Formula  Symmetry  Case  Functional  Remark  Result  measured
BaO  F-43m  -  DFT-LDA  -  cell volume per atom 24 A^3/atom  -
MgZn$_{4}$Se$_{5}$  No. 160  -  r2SCAN meta-GGA  -  mass density 4.828 g cm⁻³; average nearest-neighbour interatomic distance 2.461 Å; a-axis length 4.041 Å; lattice parameter c 49.65 Å; mean distance between the zinc site and the 4 closest atoms 2.464 Å  -
strontium hexafluoroplumbate  No. 148  at the lattice parameters of SrSnF$_{6}$  r2SCAN0  -  theoretical minimum direct energy gap 7.616 eV  -
K2NaNbO4  I-4  -  DFT (PBEsol)  without LO-TO splitting  maximum zone-center phonon frequency (no LO-TO splitting) 806 1/cm  -
Cu3AgBr4Cl4  C2/m  -  DFT-LDA  -  magnetic moment 0.0 μB/atom  -
Cs$_{2}$LiScCl$_{6}$  No. 225  -  r2SCAN meta-GGA  -  cell volume per atom 27 A^3/atom  Cs2LiScCl6 (R-3m): volume = 27.66 Å³/atom (diffraction)
CsKNaP  No. 164  -  HSE06 hybrid DFT  -  cell volume per atom 37 A^3/atom  -
IrSb  No. 194  -  HSE06 hybrid DFT  without LO-TO splitting  maximum zone-center phonon frequency (no LO-TO splitting) 189 1/cm  -
SrScCuTe$_{3}$  No. 63  -  PET-OMAD-S (machine-learned potential)  -  cell volume per atom 27 A^3/atom  -
SrCa4CdSe6  C2/m  -  r2SCAN meta-GGA  doubtful: the cell and its end members may not have kept one structure  enthalpy of mixing ΔH$_{mix}$ from the C2/m end members SrCa$_{5}$Se$_{6}$ and SrCd$_{5}$Se$_{6}$ 15.24 meV/atom  -
LaNi3Zn2  Cmmm  -  DFT (PBEsol)  -  electron-phonon resistivity at 300 K 23 μΩ·cm  -
Zn4InGaO7  P63/mmc  -  r2SCAN meta-GGA  -  lowest ω$_{opt}$(Γ) (< 0 if imaginary) 24.99 1/cm; one-third of the trace of the high-frequency dielectric tensor 4.152; polarization-averaged long-wavelength refractive index 2.038  -
SrMgS$_{2}$O$_{8}$  No. 148  -  HISS  -  lowest ω$_{opt}$(Γ) (< 0 if imaginary) 91.39 1/cm  -
HfMoWC$_{2}$  No. 160  at the lattice parameters of HfTiWC$_{2}$  r2SCAN meta-GGA  -  ρ$_{0}$ × λ (∥ c) 7.962 10⁻¹⁶ Ω m²  -
WC-type ruthenium monoboride  -  -  r2SCAN meta-GGA  -  Θ$_{D}$ (elastic) 700.7 K  -
Ru2CoAl3  P4/mmm  -  r2SCAN meta-GGA  -  lowest ω$_{opt}$(Γ) (< 0 if imaginary) 134.6 1/cm  -
TiNbMo4  P-3m1  -  PET-OMat-S (machine-learned potential)  -  bulk modulus B$_{0}$ 211 GPa  -
Ba$_{2}$AuO$_{2}$Br  No. 166  -  r2SCAN+D3(BJ)-ATM  -  theoretical bandgap energy 2.6 eV  -
LiNiAl$_{2}$  No. 225  -  HSE06 hybrid DFT  -  theoretical bandgap energy 0.0 eV  -
magnesium peroxide  No. 205  -4.5% (001) biaxial strain  PBEsol+D3  -  strain energy 38.14 meV/atom; average of the two in-plane principal stresses (tension taken as positive) -15.20 GPa  -
Cr$_{4}$Zn  No. 87  -  r2SCAN meta-GGA  without LO-TO splitting  maximum zone-center phonon frequency (no LO-TO splitting) 316 1/cm  -
CaPS3  R-3  -  rVV10  -  CBM effective mass 0.92 mₑ  -
CoIn  No. 221  -  DFT-LDA  -  formation enthalpy 0.0 eV per atom  -
InCdBiBr$_{5}$Cl  No. 1  -  DFT (PBEsol)  -  cell volume per atom 34 A^3/atom  -
CsPbBiI6  P312  -  r2SCAN meta-GGA  -  formation enthalpy -1.0 eV per atom  -
PdCuIn$_{4}$  No. 97  -  DFT (PBEsol)  -  ρ$_{0}$ × λ (∥ c) 9.912 10⁻¹⁶ Ω m²; ν$_{H}$ 0.383; longitudinal sound velocity v$_{l}$ (polycrystalline) 3.628 km/s; v$_{t}$ (polycrystal) 1.580 km/s; Θ$_{D}$ (elastic) 197.5 K  -
PbTiO3  P21/m  -  r2SCAN-L  -  cell volume per atom 15 A^3/atom  PbTiO3 (P4mm): volume = 12.66 Å³/atom (90 K, diffraction)
ZnPt$_{2}$In  No. 25  -0.5% (010) biaxial strain  rMS-RPBEl  -  D(E) averaged from about 0.2 eV below to about 0.2 eV above E$_{F}$ 0.263 states/eV per atom; avg. Fermi velocity v$_{F}$ 10.74 10⁵ m/s; strain energy 0.583 meV/atom; average of the two in-plane principal stresses (tension taken as positive) -1.281 GPa  -
SrYCd$_{4}$  No. 119  -  SevenNet-0 (machine-learned potential)  -  lowest ω$_{opt}$(Γ) (< 0 if imaginary) 18.80 1/cm  -
NaAlTe2  P-3m1  -  HSE06 hybrid DFT  -  theoretical bandgap energy 1.3 eV  -
W$_{2}$Ga  No. 140  -  DFT (PBEsol)  without LO-TO splitting  maximum zone-center phonon frequency (no LO-TO splitting) 340 1/cm  -
Ag$_{2}$GaBSSe$_{3}$  No. 1  -1% (001) biaxial strain  DFT (PBEsol)  -  theoretical minimum direct energy gap 1.151 eV  -